- Zr₃SiO₈ in Amm2: DFT (PBEsol) (remark: doubtful) hole mass (harmonic mean over directions) 2.453 m_e
- RbCl₃ in I4/mmm: DFT (PBEsol) volume 26.3 Å³ per atom
- cubic ZrO₂ in Fm-3m: r2SCAN meta-GGA hole mass (harmonic mean over directions) 0.709 m_e
- Mo₃ReS₈ in Pm: GFN1-xTB (tight binding) (remark: doubtful: it relaxed to a cell whose proportions differ from the given one's by over 8%) volume 17.5 Å³ per atom
- TlScS2 in P63/mmc, +2% biaxial strain in the (0001) plane: PET-OMAD-S (machine-learned potential) energy relative to the unstrained cell 5.656 meV/atom, mean in-plane stress, positive in tension 1.972 GPa
- LuYZrTa in Pmm2, -2.25% (001) biaxial strain: optB88-vdW density of states within about 0.2 eV of the Fermi level 1.091 states/eV per atom, mean Fermi velocity 2.477 10⁵ m/s, energy relative to the unstrained cell 11.44 meV/atom, mean in-plane stress, positive in tension -3.175 GPa
- AuInSe₂ in P3m1: PET-MAD-S 1.6 (machine-learned potential) (remark: without LO-TO splitting) highest zone-center phonon frequency 217 cm⁻¹
- Na₂Au in I4/mcm: DFT (PBE) calculated band gap 0.00 eV
- InGa3Se2S2 in P3m1, at 4 GPa: PBE+D3(BJ) lattice constant a 3.670 Å, lattice constant c 15.18 Å, density 5.123 g/cm³, mean distance to the nearest neighbour 2.427 Å, shortest distance from Se to its first shell of neighbours 2.437 Å, longest distance from Se to its first shell of neighbours 2.440 Å
- pyrophanite (MnTiO3) in R-3, -4.5% biaxial strain in the (0001) plane, other dimensions held: HSE06 hybrid DFT net magnetic moment 0.00 μB per atom
- MnCo3 in P4/mmm, +2% biaxial strain in the (001) plane: DFT (PBE) density of states within about 0.2 eV of the Fermi level 1.070 states/eV per atom, mean Fermi velocity 2.007 10⁵ m/s, spin polarisation near the Fermi level -62.09 %, largest spin moment on one atom 3.157 μB, energy relative to the unstrained cell 5.137 meV/atom, mean in-plane stress, positive in tension 3.590 GPa [measured: unstrained Co0.75Mn0.25 (alloy, Fm-3m): ordered moment 0.6 μB (for Co, average moment)]
- Ga₂PAs in P3m1: DFT (PBE) lattice constant a 3.965 Å, lattice constant c 6.539 Å, density 4.575 g/cm³, mean distance to the nearest neighbour 2.416 Å
- Zn5HgS6 in P3m1: DFT-LDA density 5.142 g/cm³, mean distance to the nearest neighbour 2.300 Å, lattice constant a 3.783 Å, lattice constant c 18.76 Å, mean distance from the S site to its 4 nearest neighbours 2.330 Å
- Rb₂Mg₂SbBi in P4mm: DFT (PBE) (remark: doubtful) static dielectric constant 14.6
- TaW in Cmmm, -3% [100] uniaxial strain: EAM (force field) energy relative to the unstrained cell 11.14 meV/atom, uniaxial stress, positive in tension -7.037 GPa
- α-Si₃N₄, -1% [11-20] uniaxial strain: PET-OMAD-S (machine-learned potential) energy relative to the unstrained cell 1.031 meV/atom, uniaxial stress, positive in tension -3.166 GPa
- Pb₂P₂S₇ in C2: DFT (PBEsol) shortest distance from P to its first shell of neighbours 1.996 Å, longest distance from P to its first shell of neighbours 2.152 Å
- B₆N₅P in Cm, +2% (010) biaxial strain: r2SCAN+D3(BJ)-ATM hole mass (harmonic mean over directions) 0.306 m_e, energy relative to the unstrained cell 13.78 meV/atom, mean in-plane stress, positive in tension 15.61 GPa
- CsKClI in R3m, [1-100], [0001] shear strain component = +1.12%: PET-MAD-S 1.6 (machine-learned potential) energy relative to the unstrained cell 0.186 meV/atom, shear stress 0.119 GPa
- CsAgF3 perovskite in I4/mcm, +2.25% uniaxial strain along [110]: PET-MAD-S 1.6 (machine-learned potential) energy relative to the unstrained cell 0.655 meV/atom, uniaxial stress, positive in tension 0.522 GPa
- Ba₂PbTiO₆ in Pmm2: r2SCAN meta-GGA mean electron effective mass 0.29 electron masses
- TiPt₄Al in F-43m: MACE-MPA-0 (machine-learned potential) lowest optical phonon at the zone centre (negative if imaginary) -84.87 cm⁻¹
- Cu: DFT (PBE) (remark: doubtful) elastic constant C11 171.9 GPa, elastic constant C12 120.7 GPa, Poisson's ratio (Hill average) 0.340, longitudinal speed of sound in a polycrystal 4.830 km/s [measured: C11 170.2 GPa (single crystal), C12 122 GPa (fcc), Poisson's ratio 0.33 (fcc, approximate), longitudinal speed of sound 4760 m/s (fcc)]
- Hf₂Se₃S, isolated sheet, uniaxially strained by +1.6% along a shortest lattice vector, transverse dimensions unchanged: revTPSS ionization potential 5.71 eV